r²SCAN run on ScTi₂Ir₂B₂ (space group Cmmm) finished: V/N = 12.6 A^3/atom
r2SCAN+rVV10 run on TlIBr (space group I4/mmm) finished: V/N = 34.7 A^3/atom
r²SCAN run on BaAg₂ (space group P6/mmm) finished: V/N = 29.8 A^3/atom [lab value: BaAg2 (Imma): volume = 27.99 Å³/atom (293 K, diffraction)]
r²SCAN run on Zr₃Nb₂Ge₃B (space group P6₃/mcm) finished: V/N = 16.8 A^3/atom
HSE run on Li₂GeTe₃ (space group Imm2) finished: V/N = 30.2 A^3/atom
r²SCAN run on LaPtN (space group P4/mmm) finished: V/N = 18.2 A^3/atom
r²SCAN run on BaP₂TeO₈ (space group C2) finished: V/N = 14.2 A^3/atom
r²SCAN run on YbNi2B2C (space group I4/mmm) finished: V/N = 10.6 A^3/atom
r2SCAN+rVV10 run on HfGeTe (space group P4/nmm) finished: V/N = 21.1 A^3/atom [lab value: volume = 21.22 Å³/atom (diffraction)]
GGA-PBE run on Tl₂CuTaSe₄ (space group Fddd) finished: V/N = 30.5 A^3/atom
r²SCAN run on CaPa2N4 (space group P2/m) finished: V/N = 17.8 A^3/atom
r2SCAN+rVV10 run on TeO2 (space group C2/c), no spin finished: V/N = 15.3 A^3/atom [lab value: TeO2 (P41212): volume = 14.66 Å³/atom (diffraction)]
r²SCAN run on HgZn₃Se₄ (space group I4̄2m) finished: V/N = 24.2 A^3/atom
GGA-PBEsol run on Y₇Pt₃ (space group P6₃mc) finished: V/N = 25.7 A^3/atom
r²SCAN run on potassium aluminum sulfate (KAl(SO₄)₂) (space group P3̄) finished: V/N = 12.8 A^3/atom [lab value: KAl(SO4)2 (P321): volume = 12.72 Å³/atom (diffraction)]
r²SCAN run on NaCa₄Ta₃S₁₂ (space group P2₁/c) finished: V/N = 27.5 A^3/atom